First-principles data

Formula & Symmetry & System & expt. & Method & Remark & ΔE$_f$ [eV per atom] \\
\hline
InAl$_2$Sb$_2$As & #44 & - & - & DFT (PBEsol) & - & -0.17 \\
InSn & P63/mmc & - & - & PBE+D3(BJ) & - & 0.07 \\
VIr$_2$O$_6$ & #136 & - & - & PBE+U & - & -1.67 \\
PtCu3 & P2/m & - & PtCu3 (Pm-3m): formation enthalpy = -43.19 kJ/mol (powder, direct synthesis calorimetry) & revPBE & doubtful: it includes the strain energy of another functional's geometry & -0.04 \\
ordered In$_{0.8}$Al$_{0.2}$Sb & #44 & - & - & DFT (PBE) & - & -0.13 \\
hexagonal HfCs$_{2}$PCl & P$\bar{6}$m2 & - & - & r2SCAN meta-GGA & - & -0.90 \\
P2Se3 & P21/c & - & - & PBE+D3(BJ) & - & 0.07 \\
ZrSnO$_4$ & - & 2D sheet & - & AM05 & - & -2.23 \\